Task: estimate the r²SCAN0 result for Ti2GaN MAX phase.
Answer: volume 12.7 A^3/atom

Measurements on CoSb3 (Im-3) find a volume of 23.69 Å³/atom (diffraction).
Q: What does PBEsol, at 300 K with vibrations, on the crystal relaxed again in that give for CoSb3 [Im-3]?
A: The volume is 22.9 A^3/atom.

In the lab, TlBr (Pm-3m) shows a volume of 31.52 Å³/atom (diffraction).
Q: What does DFT (PBEsol) give for CsCl-type TlBr [Pm-3m]?
A: The volume is 30.0 A^3/atom.

In the lab, Cs2HgSn3Se8 (P212121) shows a volume of 33.20 Å³/atom (293 K, diffraction).
Q: What does r²SCAN+D4 give for Cs2HgSn3Se8 [P212121]?
A: The volume is 34.2 A^3/atom.

Task: estimate the r2SCAN meta-GGA result for D03 Fe3Al.
Answer: volume 12.1 A^3/atom

Q: What does HSE06+D3 give for LaAl [Cmcm]?
A: The volume is 24.9 A^3/atom.

When Pb7Bi4Se13 (C2/m) is measured, the volume is 28.80 Å³/atom (300 K, diffraction).
Task: estimate the RPBE result for Pb7Bi4Se13 [C2/m] (remark: it relaxed far from the starting structure).
Answer: volume 32.6 A^3/atom

Experimentally, CsAuI3 (I4/mmm) has a volume of 41.49 Å³/atom (297 K, diffraction).
Task: estimate the rVV10 result for tetragonal CsAuI3 perovskite.
Answer: volume 41.8 A^3/atom

As measured, SbO2 (Pna21) has a volume of 12.83 Å³/atom (diffraction).
Q: What does MACE-MPA-0 (a learned potential that was trained on PBE), at its own relaxed structure and not DFT's give for cervantite (SbO2)?
A: The volume is 13.7 A^3/atom.

Experiment gives CaTe (Fm-3m) a volume of 31.93 Å³/atom (diffraction).
Q: What does r2SCAN meta-GGA give for rock-salt CaTe [Fm-3m]?
A: The volume is 32.6 A^3/atom.

When YbPO4 (I41/amd) is measured, the volume is 11.52 Å³/atom (diffraction).
Q: What does BEEF-vdW give for YbPO4 [I41/amd]?
A: The volume is 12.3 A^3/atom.

Experimentally, Mn5Si3 (P63/mcm) has a volume of 12.44 Å³/atom (diffraction).
Q: What does r²SCAN+D4 give for hexagonal Mn5Si3?
A: The volume is 12.5 A^3/atom.

In experiments on CeSn3 (Pm-3m), the volume is 26.14 Å³/atom (diffraction).
Task: estimate the LAK result for CeSn3 [Pm-3m].
Answer: volume 28.2 A^3/atom

Q: What does BEEF-vdW give for Zr5Sn3 [P63/mcm]?
A: The volume is 23.0 A^3/atom.

Task: estimate the HSE06+D3 result for Heusler Ru2TiSn [Fm-3m].
Answer: volume 14.5 A^3/atom

Measurements on RuAl (Pm-3m) find a volume of 13.39 Å³/atom (diffraction).
Task: estimate the vdW-DF3-opt2 result for CsCl-type RuAl.
Answer: volume 13.3 A^3/atom

Task: estimate the DFT (PBEsol) result for MnBr2 [P-3m1].
Answer: volume 26.9 A^3/atom

In the lab, CeRu2Si2 (I4/mmm) shows a volume of 17.15 Å³/atom (diffraction).
Q: What does HSE06+D3 give for CeRu2Si2 [I4/mmm]?
A: The volume is 16.5 A^3/atom.

When Tl2Cu2SnS4 (Ibam) is measured, the volume is 22.58 Å³/atom (175 K, diffraction).
Q: What does PBE0 give for Tl2Cu2SnS4 [Ibam]?
A: The volume is 23.4 A^3/atom.

Q: What does r²SCAN+D3 give for K3GdF6 [P21/c]?
A: The volume is 18.5 A^3/atom.

Measurements on Tl2TeI6 (P21/c) find a volume of 40.12 Å³/atom (diffraction).
Q: What does DFT (PBEsol) give for Tl2TeI6 [P21/c]?
A: The volume is 39.0 A^3/atom.

Experimentally, WOCl4 (I4) has a volume of 23.94 Å³/atom (diffraction).
Q: What does r²SCAN+rVV10 give for WOCl4 [I4]?
A: The volume is 23.1 A^3/atom.

When Ba2InSbSe5 (Cmc21) is measured, the volume is 29.56 Å³/atom (153 K, diffraction).
Q: What does RPBE give for Ba2InSbSe5 [Cmc21]?
A: The volume is 32.6 A^3/atom.

Task: estimate the SCAN result for CuN3 [I41/a].
Answer: volume 12.2 A^3/atom

In the lab, LaPO4 (P21/c) shows a volume of 12.79 Å³/atom (diffraction).
Task: estimate the optB88-vdW result for monazite LaPO4.
Answer: volume 12.9 A^3/atom

As measured, FeOCl (Pmmn) has a volume of 16.47 Å³/atom (diffraction).
Q: What does revPBE+D3 give for FeOCl [Pmmn] (remark: D3 may have made this false)?
A: The volume is 16.3 A^3/atom.

Experiment gives Be (P63/mmc) a volume of 8.11 Å³/atom (diffraction).
Task: estimate the r²SCAN-L result for Be [P63/mmc].
Answer: volume 7.8 A^3/atom

Experimentally, CdSiO3 (P21/c) has a volume of 12.62 Å³/atom (293 K, diffraction).
Task: estimate the PBE0 result for monoclinic CdSiO3.
Answer: volume 12.8 A^3/atom

As measured, GaS (P63/mmc) has a volume of 21.57 Å³/atom (diffraction).
Q: What does optB88-vdW give for β-GaS [P63/mmc]?
A: The volume is 22.3 A^3/atom.

As measured, TaNi3 (Pmmn) has a volume of 12.22 Å³/atom (diffraction).
Task: estimate the BLYP result for TaNi3 [P21/m].
Answer: volume 12.9 A^3/atom

Experimentally, BaMn2P2 (I4/mmm) has a volume of 21.29 Å³/atom (diffraction).
Q: What does PBE+U give for BaMn2P2 [I4/mmm]?
A: The volume is 23.0 A^3/atom.

Measurements on TlSe (I4/mcm) find a volume of 28.02 Å³/atom (diffraction).
Task: estimate the r2SCAN meta-GGA result for tetragonal TlSe [I4/mcm].
Answer: volume 29.4 A^3/atom